DFT results

1. LiIr2SnGe2 (P63/mmc): PBEsol mass density 11.59 g/cc, formation energy with respect to competing phases 9 meV per atom, electronic density of states at the Fermi level N(E_F) 0.28 per eV per atom
2. B6TeO12 (R-3), (10-11) surface: r2SCAN (remark: perhaps lowered by a distortion) surface energy γ 0.15 J m-2
3. Nb3YO6 (#8): r2SCAN total magnetic moment per atom 0.00 μB/atom
4. VMoO5F (P-1), gap: G0W0, wavelength: 248, period: 100, width: 30, height: 150: Meep, on r2SCAN+U with the gap of G₀W₀@r2SCAN extinction ratio of the wire grid at 248 nm 34.6 dB, transmission of the wire grid at 248 nm 39 %
5. CoCu3 (P-6m2): r2SCAN calculated band gap E_g 0.00 eV
6. As2Te2Se (P21), temperature: 600, bands: hse06, carriers: electrons, doping: 19: AMSET without the carriers' screening of phonons (r2SCAN's bands fitted to HSE06's, with spin-orbit coupling) electron mobility at 600 K (AMSET) 46 cm²/(V s), electron mobility μ_e at 600 K along the second-highest-mobility axis (AMSET) 46 cm²/(V s), relative contribution of polar optical phonons to electron scattering in the pure crystal at 600 K 92 %, inverse electron lifetime due to polar phonons in the impurity-free crystal at 600 K 64.1 per ps, μ_e (n = 10¹⁹ cm⁻³, 600 K, AMSET) 39 cm²/(V s), σ (AMSET, n_e = 10¹⁹ cm⁻³, T = 600 K) 63 S/cm
7. Ta3Zr8SbO26 (1 1 -6) surface (#5): r2SCAN surface energy γ 1.37 J m-2
8. Zr5Ni4P4 (I4/m): linear response in r2SCAN electron-phonon coupling constant λ 0.34
9. TaTiN2 (10-10) surface (#194): PBEsol surface energy γ 2.20 J m-2
10. MgNaRbCl4 (#62), temperature: 300: Boltzmann equation in PET-MAD, on a structure that the potential relaxed and DFT didn't κ_C/(κ_P + κ_C) at 300 K (phonon BTE, ML potential) 30.81 %, fraction of the scattering of heat-carrying phonons arising from four-phonon (4ph) processes at 300 K in a Boltzmann transport calculation with a machine learning interatomic potential (MLIP) 14.5 %, MFP below which phonons contribute 50% of κ_lat at 300 K (ML potential, BTE) 9.9 nm, a-axis lattice thermal conductivity at 300 K (BTE, machine-learned potential) 0.55 W/mK, κ_lat along the b axis at 300 K from the phonon Boltzmann equation with a machine-learned potential 0.55 W/mK, lattice thermal conductivity along the c axis at 300 K (BTE, MLIP) 0.71 W/mK
11. ordered Hg0.25Cd0.75Se (#31), temperature: 300: r2SCAN+rVV10 maximum directional lattice thermal conductivity at 300 K from the Boltzmann transport equation with r2SCAN 1.23 W/mK, directionally averaged lattice thermal conductivity κ_l at 300 K for a monoisotopic composition (Peierls–Boltzmann equation, r2SCAN) 1.10 W/mK, four-phonon contribution to the total scattering rate of heat-carrying phonons at 300 K (dispersion-corrected r2SCAN) 35 %, mean free path above which phonons carry half of the heat at 300 K (Boltzmann transport, r²SCAN) 13.3 nm, a-axis lattice thermal conductivity at 300 K (r2SCAN, phonon BTE) 1.11 W/mK, phonon thermal conductivity along b at 300 K from r²SCAN Boltzmann transport calculations 0.94 W/mK
12. SrB2O4 (#61): r2SCAN V/N 12.3 Å³/atom; vs lab value: SrB2O4 (Pbcn): volume = 12.26 Å³/atom (293 K, diffraction)
13. Sn4GeSe5 (Pnma): Meep, on r2SCAN+rVV10 with the gap of HSE06 extinction ratio of the wire grid at 365 nm 48.0 dB, transmission of the wire grid at 365 nm 60 %
14. Bi3SrBa6F8 (1 0 5) surface (#123): PBEsol surface energy γ 0.43 J m-2
15. Ga3GeSbAs2 (#31): HSE06 calculated band gap E_g 0.51 eV
16. As4S3 (R3): r2SCAN+rVV10 V/N 28.7 Å³/atom; vs lab value: As4S3 (Pnma): volume = 26.28 Å³/atom (diffraction)
17. YTaPt2Sn2 (I-42d), compare: mixture: LDA volume V calculated within the local density approximation (LDA) 20.96 Å³/atom, energy of formation ΔE_f (DFT-LDA) -0.865 eV atom⁻¹
18. Rb6PtGe2S8 (P-1): rev-vdW-DF2 mass density 3.62 g/cc, formation energy with respect to competing phases 7 meV per atom
19. PtNiSe2Br2 (#164): HSE06 calculated smallest direct band-gap energy E_g,dir 2.01 eV
20. Sc2AsS (R-3m): r2SCAN shear modulus of elasticity 66 GPa, elastic modulus 161 GPa
21. trirutile Ta2CoO6: r2SCAN+U total magnetic moment per atom 0.00 μB/atom
22. ZnMg2SbAs (#156): r2SCAN ΔH_f -0.48 eV atom⁻¹
23. IrCoLa2B2 (#4): r2SCAN calculated band gap E_g 0.00 eV
24. hübnerite (WMnO4): r2SCAN+U total magnetic moment per atom 0.00 μB/atom
25. CrScTeO6 (2-1-14) surface (#163): r2SCAN+U surface energy γ 1.43 J m-2
26. ordered Hg0.5Cd0.25Zn0.25S (#82): HSE06 calculated band gap E_g 1.45 eV
27. SnZrO4 (#47), temperature: 300: Boltzmann equation in PET-MAD, on a structure that the potential relaxed and DFT didn't κ_C/(κ_P + κ_C) at 300 K (phonon BTE, ML potential) 2.00 %, fraction of the scattering of heat-carrying phonons arising from four-phonon (4ph) processes at 300 K in a Boltzmann transport calculation with a machine learning interatomic potential (MLIP) 4.0 %, MFP below which phonons contribute 50% of κ_lat at 300 K (ML potential, BTE) 39.7 nm, a-axis lattice thermal conductivity at 300 K (BTE, machine-learned potential) 18.78 W/mK, κ_lat along the b axis at 300 K from the phonon Boltzmann equation with a machine-learned potential 18.76 W/mK, lattice thermal conductivity along the c axis at 300 K (BTE, MLIP) 31.79 W/mK
28. hexagonal MoU2: r2SCAN electrical resistivity at 300 K 53.1 micro-ohm cm
29. MoO2F2 (#147): r2SCAN mass density 3.48 g/cc, E_coh per atom 5.02 eV atom⁻¹; vs lab value: MoO2F2 (phase not stated): density = 3.494 g/cm³ (298 K)
30. Lu3Sc4MgIr8 (Pmmm): r2SCAN total magnetic moment per atom 0.00 μB/atom
31. SrTa3O8 (Amm2): r2SCAN ΔH_f -3.12 eV atom⁻¹
32. SiS2 (#26): r2SCAN+rVV10 mass density 2.37 g/cc, E_coh per atom 4.34 eV atom⁻¹; vs lab value: SiS2 (Ibam): cohesive energy = 4.21 eV per atom (heats of formation); SiS2 (orthorhombic, Ibam): density = 2.02 g/cm³